1. Be2Cd2Zn3S7 (space group Cm), copper-on-cadmium substitution (Cu_Cd) (site 2 of 2), 1/6 substitution: HSE (remark: doubtful: a hybrid seldom loses a moment, so this one has probably kept a false state from its start) calculated maximum gap around the Fermi energy 2.974 eV, calculated electronic gap between occupied and empty levels 0.000 eV, total magnetization of the cell 0.000 Bohr magnetons, largest local spin magnetic moment μ_spin 0.001 Bohr magnetons
2. Ag2HgSnS2Se2 (space group C2), gold-on-silver substitution (Au_Ag), dopant: Au, 12.5%: HSEsol+SOC calculated maximum gap around the Fermi energy 0.833 eV, calculated electronic gap between occupied and empty levels 0.833 eV
3. LiSrP (space group P63/mmc), neutral native phosphorus interstitial (P_i), calculated in a cell of 24 atoms: DFT-LDA calculated maximum gap around the Fermi energy 0.903 eV, calculated electronic gap between occupied and empty levels 0.000 eV
4. zirconium tetrafluoride (space group I41/amd): TASK calculated maximum gap around the Fermi energy 7.281 eV, calculated electronic gap between occupied and empty levels 7.281 eV
5. Bi2O2Te (space group I4/mmm), P substituting for Te, 1 in 5: HSE calculated maximum gap around the Fermi energy 0.514 eV, calculated electronic gap between occupied and empty levels 0.000 eV
6. chalcopyrite silver thiogallate (space group I-42d), indium-on-gallium substitution (In_Ga), dopant: In, 6.25%: GGA-PBEsol calculated maximum gap around the Fermi energy 0.875 eV, calculated electronic gap between occupied and empty levels 0.875 eV [measured: undoped AgGaS2 (I-42d): band gap 2.7 eV (77 K, photoluminescence excitation)]
7. ordered In0.25Al0.75As0.5Sb0.5 (space group Cmm2): GGA-PBEsol calculated maximum gap around the Fermi energy 0.488 eV, calculated electronic gap between occupied and empty levels 0.488 eV
8. BiAlO3 (space group P4mm): r2SCAN+rVV10 calculated maximum gap around the Fermi energy 2.308 eV, calculated electronic gap between occupied and empty levels 2.308 eV
9. silver thiophosphate (space group Pmn21), tellurium-on-sulfur substitution (Te_S) (site 2 of 3), 1/16 substitution: HSE calculated maximum gap around the Fermi energy 1.853 eV, calculated electronic gap between occupied and empty levels 1.853 eV [measured: undoped Ag3PS4 (Pmn21): band gap 2.43 eV (powder, diffuse reflectance)]
10. AlZrTaO6 (space group P42nm), neutral native oxygen interstitial (O_i), calculated in a cell of 36 atoms: HSEsol calculated maximum gap around the Fermi energy 4.684 eV, calculated electronic gap between occupied and empty levels 4.684 eV
11. CsCuS4 (space group P212121): r²SCAN calculated maximum gap around the Fermi energy 1.994 eV, calculated electronic gap between occupied and empty levels 1.994 eV
12. pyrochlore Tl2Pt2O7, lead-on-thallium substitution (Pb_Tl), 1/8 substitution: HSE calculated maximum gap around the Fermi energy 1.285 eV, calculated electronic gap between occupied and empty levels 0.000 eV
13. ordered W0.25Mo0.75Se1.5Te0.5 (space group Imm2): TASK calculated maximum gap around the Fermi energy 0.815 eV, calculated electronic gap between occupied and empty levels 0.815 eV
14. Al3B3P4As2 (space group Cm): DD-RSH-CAM+SOC calculated maximum gap around the Fermi energy 1.220 eV, calculated electronic gap between occupied and empty levels 1.220 eV
15. sillimanite (Al2SiO5) (space group Pnma), tellurium-on-aluminum substitution (Te_Al) (4-fold site), 1/16 substitution: HISS (remark: doubtful: the cell isn't fully relaxed) calculated maximum gap around the Fermi energy 2.726 eV, calculated electronic gap between occupied and empty levels 2.578 eV, total magnetization of the cell 1 Bohr magnetons, largest local spin magnetic moment μ_spin 0.174 Bohr magnetons [measured: undoped Al2SiO5 (Pnma): band gap 9.1 eV (single crystal, XPS valence edge plus core-level electron energy loss onset)]
16. ordered GeSe0.4Te0.6 (space group Cm), neutral germanium vacancy (V_Ge) (site 5 of 5), calculated in a cell of 30 atoms: HSE (remark: doubtful: the k-mesh, or the interpolation on it, may be too coarse) calculated maximum gap around the Fermi energy 0.743 eV
17. Ba2V3O9 (space group P21), strontium-on-barium substitution (Sr_Ba) (10-fold site), 1/4 substitution: HSE (remark: doubtful) calculated maximum gap around the Fermi energy 2.881 eV
18. antiperovskite Ca3SnO (space group Pm-3m), Bi substituting for Ca, 1 in 21: HSE (remark: doubtful: the cell isn't fully relaxed) calculated maximum gap around the Fermi energy 0.379 eV, calculated electronic gap between occupied and empty levels 0.000 eV
19. RbScIn2Cl6 (space group R3), zinc-on-indium substitution (Zn_In) (site 2 of 2), 1/6 substitution: HISS (remark: doubtful) calculated maximum gap around the Fermi energy 1.567 eV
20. K2H6CoP2O8 (space group C2/m): AM05 (remark: doubtful) calculated maximum gap around the Fermi energy 1.255 eV
21. zinc-blende cadmium sulphide, germanium-on-sulfur substitution (Ge_S), 1/16 substitution: DD-PBE0 (remark: doubtful) calculated maximum gap around the Fermi energy 0.540 eV [measured: undoped CdS (sphalerite, F-43m): band gap 2.42 eV (298 K)]
22. YTlP2Se6 (space group P21), Cl substituting for Se (site 6 of 6), 4.17% Cl: HSE (remark: doubtful) calculated maximum gap around the Fermi energy 1.024 eV
23. CuInGa4Se8 (space group P-42m), neutral H interstitial, 28-atom cell: optB88-vdW calculated maximum gap around the Fermi energy 0.250 eV, calculated electronic gap between occupied and empty levels 0.000 eV
24. BaSc2O4 (space group I41/amd): r2SCAN+D3(BJ)-ATM calculated maximum gap around the Fermi energy 3.649 eV, calculated electronic gap between occupied and empty levels 3.649 eV